Calculated properties

At the DFT-r2SCAN level, S substituting for Se (3-fold site) in a sheet of Bi2Sb2Se3Te3 (1 in 6) shows a unit-cell parameter a of 4.205 angstrom, a b of 7.266 angstrom, a vertical distance between the top and bottom atoms of 7.684 angstrom, a mean distance between the dopant and its 3 nearest neighbours of 2.717 angstrom and a change in the in-plane area per atom of -0.508 %. At the DFT-r2SCAN level, a substitutional W impurity at the Au site in β-Ti₃Au in Pm-3n, No. 223 (1-in-8 replacement) shows a unit-cell parameter a of 5.088 angstrom, a mean distance between the dopant and its 12 nearest neighbours of 2.811 angstrom and a relative change in volume per atom of 0.217 %. At the DFT-r2SCAN level, MgCdZn2O4 in Cmmm shows a unit-cell parameter a of 6.217 angstrom, a b of 8.736 angstrom and a cell length c of 3.080 angstrom. According to DFT-r2SCAN, a substitutional Cd impurity at the Ge site in Hf₄Co₇Ge₆ in Im-3m, No. 229 (Cd doping level: 8.33%) has a unit-cell parameter a of 7.808 angstrom, a mean distance between the dopant and its 5 nearest neighbours of 2.612 angstrom and a relative change in volume per atom of 1.131 %. According to DFT-r2SCAN, PtRh₂S₄ in I4₁/amd, No. 141 has a unit-cell parameter a of 7.035 angstrom and a cell length c of 9.697 angstrom. According to DFT-r2SCAN, a substitutional Be impurity at the Mg site (4-fold site) in CaMg₂PBi in P3m1, No. 156 (1-in-18 replacement) has a unit-cell parameter a of 4.466 angstrom, a cell length c of 7.322 angstrom, a mean distance between the dopant and its 4 nearest neighbours of 2.557 angstrom and a relative change in volume per atom of -1.308 %. At the DFT-r2SCAN level, AuNiBi2 in P-3m1 shows a unit-cell parameter a of 4.363 angstrom, a cell length c of 5.450 angstrom, a ρ of 12.45 g/cm3, a ⟨d_NN⟩ of 2.747 angstrom and a min. internuclear distance of 2.725 angstrom. At the DFT-r2SCAN level, a substitutional C impurity at the N site (next to 2 Si and 2 Sn) in Sn₃GeSi₂N₈ in R3m, No. 160 (1-in-16 replacement) shows a unit-cell parameter a of 6.003 angstrom, a cell length c of 14.80 angstrom, a mean distance between the dopant and its 4 nearest neighbours of 2.080 angstrom and a relative change in volume per atom of 0.912 %. According to DFT-r2SCAN, a substitutional Ti impurity at the Ca site in CaYAu₂Ga₄ in Amm2, No. 38 (1-in-4 replacement) has a unit-cell parameter a of 6.615 angstrom, a b of 4.447 angstrom, a cell length c of 10.25 angstrom, a mean distance between the dopant and its 17 nearest neighbours of 3.237 angstrom and a relative change in volume per atom of -1.865 %. According to DFT-r2SCAN, a substitutional Ru impurity at the Ti site in tetragonal SrTiO₃ in I4/mcm, No. 140 (1-in-8 replacement) has a unit-cell parameter a of 5.517 angstrom, a cell length c of 7.842 angstrom, a mean distance between the dopant and its 6 nearest neighbours of 1.970 angstrom and a relative change in volume per atom of 0.157 %. At the DFT-r2SCAN level, a substitutional In impurity at the Cu site (site 1 of 2) in Cu₃Nb₂O₈ in P-1, No. 2 (1-in-6 replacement) (remark: not the ground state) shows a unit-cell parameter a of 5.228 angstrom, a b of 5.590 angstrom, a cell length c of 6.015 angstrom, a mean distance between the dopant and its 4 nearest neighbours of 2.088 angstrom and a relative change in volume per atom of 0.565 %. At the DFT-PBEsol level, Ru substituting for Pt in L12 CrPt3 in Pm-3m (1 in 24) (remark: doubtful) shows a unit-cell parameter a of 3.856 angstrom, a mean distance between the dopant and its 12 nearest neighbours of 2.694 angstrom and a relative change in volume per atom of -0.461 %. At the DFT-PBEsol level, a substitutional vanadium impurity at the Ta site (next to 12 Mn, 3 Ta and 1 Ti) in TiTa₃Mn₈ in P3m1, No. 156 (1-in-9 replacement) shows a unit-cell parameter a of 4.717 angstrom, a cell length c of 7.752 angstrom, a mean distance between the dopant and its 16 nearest neighbours of 2.776 angstrom and a relative change in volume per atom of -0.809 %. At the r2SCAN+rVV10 level, NbW₃S₄Se₄ in P-6m2, No. 187 shows a unit-cell parameter a of 3.280 angstrom and a cell length c of 25.32 angstrom. At the DFT-r2SCAN level, BaCaZn in P4/mmm, No. 123 shows a unit-cell parameter a of 3.928 angstrom and a cell length c of 14.27 angstrom. At the DFT-r2SCAN level, L10 AuCu in P4/mmm, No. 123 shows a unit-cell parameter a of 2.852 angstrom and a cell length c of 3.570 angstrom. Experimentally, it has a = 2.8, c = 3.67 Å (X-ray diffraction).